| Formula | Space group | lab value | Functional | Remark | Result |
|---|---|---|---|---|---|
| TbMnO3 | Pnma | a = 5.856, b = 7.401, c = 5.302 Å (diffraction, on the paper's own axes) | AM05 | - | a 5.829 angstrom; unit-cell edge length b 7.303 angstrom; lattice constant c 5.214 angstrom |
| B1 lithium chloride | - | a = 5.13 Å (rock-salt (B1), 298 K) | DFT (PBE) | - | a 5.154 angstrom |
| RbOs2O6 β-pyrochlore | - | a = 10.12 Å (beta-pyrochlore) | rev-vdW-DF2 | - | a 10.159 angstrom |
| La3S4 | I-43d | a = 8.73 Å | optB88-vdW | - | a 8.742 angstrom |
| chalcopyrite copper aluminum ditelluride | - | a = 5.96, c = 11.77 Å (chalcopyrite, 298 K) | B3LYP | - | a 6.176 angstrom; lattice constant c 12.178 angstrom |
| cubic Laves phase lanthanum dialuminide | - | a = 8.149 Å (powder XRD) | r2SCANh | - | a 8.126 angstrom |
| mullite-type Bi2Ga4O9 | - | a = 7.46, b = 8.058, c = 5.747 Å (293 K, diffraction, on the paper's own axes) | vdW-DF3-opt2 | - | a 7.944 angstrom; unit-cell edge length b 8.384 angstrom; lattice constant c 5.954 angstrom |
| antifluorite lithium selenide | - | a = 6.01 Å (cF12) | r2SCAN+rVV10 | - | a 5.962 angstrom |
| Tl6SeI4 (thallium selenoiodide) | P4/mnc | a = 9.18, c = 9.68 Å | AM05 | - | a 9.344 angstrom; lattice constant c 9.798 angstrom |
| Fe3Al | Fm-3m | a = 5.78 Å (DO3, given for 25-35 at.% Al) | BLYP | - | a 5.807 angstrom |
| EuO (europium monoxide) | Fm-3m | a = 5.14 Å (NaCl type, 298 K) | BLYP | - | a 5.143 angstrom |
| Ti2CS MAX phase | - | a = 3.21, c = 11.2 Å (hexagonal) | revTPSS | - | a 3.186 angstrom; lattice constant c 11.230 angstrom |
| CeOs4P12 | Im-3 | a = 8.063 Å (filled skutterudite, LaFe4P12 type) | optB86b-vdW | - | a 8.103 angstrom |
| MoI2 (molybdenum diiodide) | Cmce | a = 15.803, b = 12.562, c = 12.562 Å (diffraction, on the paper's own axes) | DFT (PBEsol) | - | a 16.227 angstrom; unit-cell edge length b 12.547 angstrom; lattice constant c 12.537 angstrom |
| AlSb (aluminum antimonide) | - | a = 6.142 Å (zincblende, 298 K) | rVV10 | - | a 6.250 angstrom |
| AuCu3-type YPt3 | - | a = 4.076 Å | DFT (PBE) | - | a 4.123 angstrom |
| hexagonal MnPtGa | - | a = 4.334, c = 5.583 Å (single crystal, 300 K, single-crystal X-ray diffraction) | BLYP | - | a 4.398 angstrom; lattice constant c 5.741 angstrom |
| MnI2 (manganese iodide) | P-3m1 | a = 4.16 Å | revPBE | it relaxed far from the starting structure | a 4.220 angstrom; lattice constant c 9.467 angstrom |
| full-Heusler Pd2MnSn | - | a = 6.38 Å (L21, 298 K) | LAK | - | a 6.532 angstrom |
| m-lanthanum niobate | - | a = 5.558, b = 11.529, c = 5.201 Å (monoclinic fergusonite, 300 K, I2/a setting, powder XRD, on the paper's own axes) | PBE0 | - | a 7.384 angstrom; unit-cell edge length b 11.560 angstrom; lattice constant c 5.228 angstrom; unit cell parameter beta 131.56 ° |
| antifluorite lithium oxide | - | a = 4.623 Å (diffraction) | HSE06+D3 | - | a 4.457 angstrom |
| rocksalt zirconium nitride | Fm-3m | a = 4.577 Å (fcc) | optB88-vdW | - | a 4.595 angstrom |
| BaHgSe2 | Pmc2_1 | a = 4.358, b = 14.881, c = 7.59 Å (153 K, diffraction, on the paper's own axes) | AM05 | - | a 4.382 angstrom; unit-cell edge length b 14.845 angstrom; lattice constant c 7.599 angstrom |
| polydymite (trinickel tetrasulfide) | - | a = 9.489 Å (powder, X-ray diffractometer) | DFT-LDA | - | a 9.221 angstrom |
| TlBiS2 (thallium bismuth sulfide) | R-3m | a = 4.1, c = 21.9 Å (x-ray diffraction) | HSE06+D3 | - | a 4.048 angstrom; lattice constant c 21.854 angstrom |
| TiRh | P4/mmm | a = 2.988, c = 3.35 Å (diffraction) | DFT (PBEsol) | - | a 2.923 angstrom; lattice constant c 3.378 angstrom |
| rock-salt YbSe | Fm-3m | a = 5.933 Å (B1) | DFT (r2SCAN) | - | a 5.823 angstrom |
| rocksalt rubidium bromide | - | a = 6.85 Å | DFT (r2SCAN) | - | a 6.940 angstrom |
| UAs2 (uranium diarsenide) | P4/nmm | a = 3.954, c = 8.116 Å (Cu2Sb type (C38), X-ray powder diffraction) | MS2 | - | a 3.929 angstrom; lattice constant c 7.970 angstrom |
| chalcopyrite manganese germanium diarsenide | - | - | vdW-DF-cx | - | a 5.761 angstrom; lattice constant c 10.946 angstrom |
| double perovskite Ba2CoWO6 | - | a = 8.103 Å (diffraction) | r2SCAN+D3 | - | a 8.078 angstrom |
| Na2Zn3(SeO3)4 | C2/c | - | DFT (r2SCAN) | - | a 12.173 angstrom; unit-cell edge length b 6.711 angstrom; lattice constant c 14.563 angstrom; unit cell parameter beta 90.28 ° |